Computed values

When anti-ThCr2Si2-type La<sub>2</sub>BiO<sub>2</sub> (strained +1.12% in shear between [001] and [100]) is calculated with r2SCAN+D4, the calculated electronic band gap is 0.0 eV.
When CuMg2As2O8 [P-1] is calculated with HSE06, the calculated electronic band gap is 4.1 eV.
We ran HSE06+D3 on 3R-molybdenum(IV) selenide ([1-100] axis strained uniaxially by +1.5%) and found that its calculated electronic band gap is 1.4 eV. When MoSe2 (R3m) is measured, the optical gap is 1.54 eV (nanostructure, 1 layer, photoluminescence).
When Cu2GaAlO4 [Pmma] is calculated with DD-r2SCANH+SOC, the calculated electronic band gap is 3.4 eV. Experiment gives CuAl0.5Ga0.5O2 (alloy, R-3m) a band gap of 2.84 eV (optical absorption).
When MgCd2ZnO4 [Imma] is calculated with HISS+SOC, the calculated electronic band gap is 2.9 eV.
When InGaSeS [Pm, monoclinic] is calculated with HISS, the calculated electronic band gap is 1.4 eV.
When scheelite-type calcium molybdenum oxide [I4<sub>1</sub>/a, tetragonal] is calculated with optB86b-vdW+U, the calculated electronic band gap is 3.5 eV. When it is measured, the band gap is 4.76 eV (single crystal, optical absorption edge).
We ran PBEsol+U on Mg<sub>2</sub>Zn<sub>3</sub>O<sub>5</sub> [Imm2, orthorhombic] and found that its calculated electronic band gap is 2.3 eV. As measured, Zn0.6Mg0.4O (alloy, wurtzite, P63mc) has an optical gap of 4.35 eV (film, 298 K, direct-gap plot, excitonic edge, barrier layer, optical transmittance).